First-principles data

As measured, CaWO4 (I41/a) has a volume of 13.02 Å³/atom (298 K, diffraction). We ran PET-OMat-S (machine-learned potential) on CaWO4 (I41/a) and found that its cell volume per atom is 13.6 Å³/atom.
We ran LDA on Hg2Ge2N3As (C2) and found that its cell volume per atom is 15.5 Å³/atom.
We ran r²SCAN on ZrAg2Ga (I4/mmm) and found that its D(E) averaged from about 0.2 eV below to about 0.2 eV above EF is 0.498 states/eV per atom, its ⟨vF⟩ is 4.721 10⁵ m/s, its Drude plasma energy ħω_p averaged over directions is 4.240 eV, its ħω_p,ab is 4.042 eV, its ħω_p,c is 4.610 eV and its direction-averaged ρλ is 14.02 10⁻¹⁶ Ω m².
When MnRu2Sb (Fm-3m) is calculated with LDA, the net spin moment is 1.00 μ_B/atom.
We ran MACE-MPA-0 (machine-learned potential) on SnHg4Se5 (I-4) and found that its bulk elastic modulus is 32 GPa.
Experimentally, Kr (Fm-3m) has a band gap of 11.6 eV (exciton series limit in absorption and reflection). We ran vdW-DF3-opt1 on Kr (P6_3/mmc) and found that its calculated smallest valence-to-conduction band gap at the same k-point is 7.051 eV.
When CaYCu2Ga4 (Amm2) is calculated with r²SCAN, the D_calc is 6.265 g/cm3, the mean nearest-neighbour (NN) spacing is 2.651 Å, the lattice parameter a is 6.555 Å, the length of lattice vector b is 4.281 Å, the lattice parameter c is 10.11 Å and the mean first-shell distance ⟨R⟩ for the Cu site is 2.803 Å.
We ran PBEsol on Zr6AlN (R-3) and found that its bulk elastic modulus is 114 GPa.
We ran r²SCAN-L on YbHgSn (P6_3mc) (+2% (0001) biaxial strain) and found that its cell volume per atom is 26.5 Å³/atom.
When Zn3Mg2STe4 (R3m) is calculated with r²SCAN+rVV10, the directionally averaged hole effective mass (harmonic mean) is 0.344 m_e.
We ran PBEsol+DMFT on Ta2Pd (I4/mcm) and found that its maximum long-time d-shell magnetic moment in the paramagnetic phase is 0.000 μ_B, its maximum equal-time d-shell moment is 0.892 μ_B and its quasiparticle mass renormalization is 1.004.
We ran PBEsol on V2Ni3Pd (Pmm2) and found that its D(E) averaged from about 0.4 eV below to about 0.4 eV above EF is 0.857 states/eV per atom, its Hill shear modulus is 90.14 GPa, its polycrystalline Young's modulus (Hill) is 239.3 GPa, its maximum zone-centre phonon frequency ω_max of the modelled cell is 280.6 1/cm, its VRH Poisson's ratio is 0.328 and its polycrystalline P-wave velocity is 6.234 km/s.
When Y3CoAl3Sn2 (P-62m) is calculated with r²SCAN, the bulk resistivity at room temperature is 32.1 μΩ-cm.
We ran r²SCAN on SrCa5O6 (C2/m) (-1% (001) biaxial strain) and found that its calculated bandgap is 4.08 eV.
We ran EAM (force field) on PtAu4 (I4/m) and found that its cell volume per atom is 16.5 Å³/atom.
When SrHfO3 (Cmcm) (+3% biaxial strain in the (010) plane) is calculated with MACE-MPA-0 (machine-learned potential), the cell volume per atom is 14.5 Å³/atom.
We ran r²SCAN on ordered Ge0.5Si0.5C (R3m) (remark: without LO-TO splitting) and found that its maximum zone-center phonon frequency (no LO-TO splitting) is 902 1/cm.
We ran HSE06 on MgZnHg4Se4Te2 (Cm) (at 4 gigapascals) and found that its calculated smallest valence-to-conduction band gap at the same k-point is 0.921 eV.
In the lab, unstrained CdSnO3 (ilmenite, R-3) shows a band gap of 3.07 eV. When ilmenite CdSnO3 (R-3) (+0.75% uniaxial strain along [11-20]) is calculated with DD-r²SCANH, the calculated bandgap is 3.72 eV.
When Ti2N2S (P-3m1) is calculated with r²SCAN, the D(E) averaged from about 0.2 eV below to about 0.2 eV above EF is 0.033 states/eV per atom, the Hill shear modulus is 86.49 GPa, the polycrystalline Young's modulus (Hill) is 223.8 GPa, the C11 is 297.6 GPa, the C12 is 145.9 GPa and the C13 is 111.9 GPa.
When MgPd2O3 (C2/m) (in the unit cell of MgNi2O3) is calculated with HSE06, the calculated bandgap is 0.00 eV.
We ran r²SCAN on NaZn2AlSe3S (Cm) (remark: doubtful) and found that its directionally averaged hole effective mass (harmonic mean) is 0.949 m_e.
When ordered Cs1.5Li1.5Sb (R-3m) is calculated with LDA, the calculated bandgap is 1.20 eV.
We ran LDA on CaMnSi2O6 (R-3) ([11-20] axis strained uniaxially by -3%) and found that its net spin moment is 0.50 μ_B/atom.